Ti2S3O [Amm2, No. 38]; PBEsol; ρ_calc: 3.557 g cm⁻³; mean nearest-neighbour distance: 2.166 angstrom; lattice parameter a: 3.254 angstrom; lattice constant b: 8.246 angstrom; unit cell dimension c: 7.237 angstrom; average distance from O to its 3 nearest neighbors: 1.964 angstrom
Li3LaCSe [Cm, No. 8], substitutional arsenic impurity at the selenium site (As(Se)), site fraction 1/4; PET-OMat-S (machine-learned potential); energy of substitution: 1.65 eV
ZrN [I4/mmm, No. 139], substitutional hafnium impurity at the zirconium site (Hf(Zr)), +3% (001) epitaxial strain, dopant fraction 1/16; PBE; lattice parameter a: 3.348 angstrom; unit cell dimension c: 4.537 angstrom; mean dopant-site bond length (CN = 6): 2.291 angstrom; change in cell volume per atom: -0.093 %
ordered Ge1.5Si1.5N4 [P-6, No. 174], substitutional antimony impurity at the germanium site (Sb(Ge)), site fraction 1/6; MACE-MPA-0+D3(BJ) (machine-learned potential); energy of substitution: 2.91 eV
LiOH [P4/nmm, No. 129], ultrathin sheet, number of layers: 4; PBE+D3(BJ); IP: 4.93 eV
ordered In0.25Ga0.75As [P-43m, No. 215], substitutional magnesium impurity at the indium site (Mg(In)), site fraction 1/4; PBEsol; lattice parameter a: 5.756 angstrom; mean dopant-site bond length (CN = 4): 2.541 angstrom; change in cell volume per atom: -0.543 %
MoVS2Te2 [P3m1, No. 156], neutral vanadium vacancy (Vac(V)), 24-atom cell, chemical potentials of the pure elements; SevenNet-0 (machine-learned potential) (remark: doubtful: it includes the strain energy of another functional's geometry); defect formation enthalpy ΔHf: 2.16 eV
SnGeBi4Se8 [Cm, No. 8]; PBE+D3(BJ); average spacing between neighboring layers: 13.03 angstrom
Mn3FeTe4 [P-3m1, No. 164]; PBEsol; DOS near EF (about ±0.2 eV): 0.763 states/eV per atom; spin polarisation of the electronic states near the Fermi level: -9.30 %; maximum local spin moment: 3.450 μB
P-Cu2WS4, ultrathin sheet, number of layers: 3; optB88-vdW; IP: 5.96 eV
(110)-oriented AlN surface [Fm-3m, No. 225], slab thickness = 5.7 Å; PBEsol; E_surf: 3.25 J m⁻²
CdZn2S3 [I-4m2], As substituting for S (next to 2 Cd and 2 Zn), 1 in 15; SevenNet-0 (machine-learned potential); energy of substitution: 1.76 eV
TaNbO5 [P2/m, No. 10], substitutional vanadium impurity at the tantalum site, site fraction 1/4; HSEsol; calculated largest energy gap near the Fermi level: 2.736 eV; calculated energy gap between occupied and unoccupied states: 2.736 eV
(110)-oriented ordered RbCl0.5Br0.5 surface [P4/mmm, No. 123], slab thickness = 8.7 Å; PW91; IP: 5.40 eV
rock salt InN [Fm-3m, No. 225], neutral nitrogen vacancy (V(N)), supercell of 32 atoms; PBE (remark: doubtful); DOS near EF (about ±0.4 eV): 0.086 states/eV per atom
HfPt3Se4Te4 [P3m1, No. 156]; LDA (remark: doubtful: it includes the strain energy of another functional's geometry); ΔHf: -0.47 eV atom⁻¹
ordered SnS0.5Se1.5 [P21/m, No. 11]; r2SCAN+D3(BJ); lattice parameter a: 8.977 angstrom; lattice constant b: 3.788 angstrom; unit cell dimension c: 9.041 angstrom; ρ_calc: 5.478 g cm⁻³; mean nearest-neighbour distance: 2.640 angstrom; β (conventional cell): 93.20 degrees
zinc blende GaP [F-43m, No. 216]; PBE; ΔHf: -0.41 eV atom⁻¹; vs experiment: formation enthalpy = -102.5 kJ/mol (zincblende, 300 K)
Cd3Hg3S2Se4 [P3m1]; PBEsol; bulk modulus: 54 GPa
(11-20)-oriented In3PAs2 surface [P3m1, No. 156], slab thickness = 8.6 Å; HSE06; IP: 5.42 eV
ordered NbAs0.5P0.5 [Imm2, No. 44]; PBE; Fermi velocity averaged over the Fermi surface: 3.164 10⁵ m/s
ordered GaP0.5As0.5 [Pmn21, No. 31]; PBE; calculated energy band gap: 0.92 eV; vs experiment: GaP0.5As0.5 (alloy, F-43m): band gap = 2.0 eV (300 K)
quartz (SiO2) [P3221, No. 154], (0001) face, slab thickness = 9.1 Å; PBEsol; mean nearest-neighbour distance: 1.595 angstrom; extent of the slab's atomic coordinates along the surface normal: 8.161 angstrom; minimum atomic pair distance r_min: 1.525 angstrom
Mg2CdZn3O6 [Cm, No. 8]; PBEsol; effective mass of electrons: 0.19 m_0
MgGa2GeN4 [I-4, No. 82], neutral magnesium-on-germanium antisite (Mg(Ge)), supercell of 32 atoms; r2SCAN (remark: doubtful); net spin magnetisation per cell: 1.97 μB
Ga2BAs3 [P3m1]; r2SCAN; lattice parameter a: 3.811 angstrom; unit cell dimension c: 9.415 angstrom; ρ_calc: 5.259 g cm⁻³; mean nearest-neighbour distance: 2.263 angstrom; minimum atomic pair distance r_min: 2.069 angstrom
FeCoO4 [P2/m, No. 10]; r2SCAN+rVV10; calculated energy band gap: 0.00 eV
(11-20)-oriented InAl4P2As3 surface [R3m, No. 160], slab thickness = 8.0 Å; PBEsol; E_surf: 0.74 J m⁻²
Ga2Al2As3Sb [R3m, No. 160], neutral aluminum vacancy (V(Al)) (next to 1 As and 3 Sb), 32-atom cell, chemical potentials of the pure elements; PBE (remark: doubtful); defect formation enthalpy ΔHf: 1.99 eV
CaFe2P2 [I4/mmm]; PBEsol; V/N: 13.8 Å^3/atom; vs experiment: volume = 14.84 Å³/atom (diffraction)
ordered In0.5Al0.5Sb [R3m, No. 160], neutral aluminum vacancy (V(Al)), 28-atom cell, chemical potentials of the pure elements; SevenNet-l3i5 (machine-learned potential); defect formation enthalpy ΔHf: 1.09 eV
SrSnS2 [P21/c, No. 14]; rev-vdW-DF2; calculated energy band gap: 1.29 eV